DFT results

GGA-PBEsol gives Nb$_{6}$CN$_{2}$ (P$\bar{3}$1m) a density of states within about 0.4 eV of the Fermi level of 0.372 states/eV per atom, a shear modulus (Hill average) of 127.9 GPa, a Young's modulus (Hill average) of 331.5 GPa, an elastic constant C11 of 436.0 GPa, an elastic constant C12 of 181.8 GPa and an elastic constant C13 of 188.8 GPa. GGA-PBEsol gives the indium silicide In$_{2}$Si (I4/mcm) an energy of formation of 0.2 eV/atom. SG4 predicts that the lanthanum palladium telluride LaPdTe (P$\bar{6}$m2) has a density of states within about 0.2 eV of the Fermi level of 0.755 states/eV per atom, a mean Fermi velocity of 3.497 10⁵ m/s, a Drude plasma energy (mean over directions) of 3.495 eV, a Drude plasma energy (in the basal plane) of 2.940 eV, a Drude plasma energy (along c) of 4.400 eV and a resistivity times mean free path, ρλ (mean over directions) of 16.17 10⁻¹⁶ Ω m². r²SCAN predicts that SbB$_{3}$P$_{2}$As$_{2}$ (P3m1) has a theoretical band gap of 0.0 eV. DFT-LDA predicts that LiCu2VSe3S (Cm) has a volume of 21 Å³/atom. WC gives the lanthanum manganese silicide LaMn$_{2}$Si$_{2}$ (I4/mmm) a density of states within about 0.2 eV of the Fermi level of 0.600 states/eV per atom, a spin polarisation near the Fermi level of -3.10 % and a largest spin moment on one atom of 1.757 μB. In experiments on it, the ordered moment is 2.74 μB (for Mn, 4.2 K, neutron powder diffraction). WC gives the niobium nickel silicide Nb$_{2}$NiSi$_{2}$ (P4/mbm) a density of states within about 0.2 eV of the Fermi level of 0.590 states/eV per atom. r²SCAN predicts that the Sc-Au-In compound Sc$_{4}$Au$_{3}$In (R$\bar{3}$m) (under 4.5 GPa pressure) has a density of states within about 0.2 eV of the Fermi level of 0.650 states/eV per atom. SevenNet-0 (machine-learned potential) predicts that ZnMoN2 (P63/mmc) (+1% biaxial strain in the (0001) plane) has an energy relative to the unstrained cell of 2.901 meV/atom and a mean in-plane stress, positive in tension of 4.593 GPa. HISS gives the tin selenide Sn$_{3}$Se$_{4}$ (Pbam) (remark: doubtful: it relaxed to a cell whose proportions differ from the given one's by over 8%) a theoretical band gap of 0.5 eV. SevenNet-0 (machine-learned potential) predicts that the lutetium tantalum nitride LuTaN$_{2}$ (P6$_{3}$/mmc) has a volume of 12 Å³/atom. GGA-PBEsol predicts that the Co-Ni-Mn compound CoNi$_{2}$Mn (R$\bar{3}$m) has an energy of formation of 0.0 eV/atom.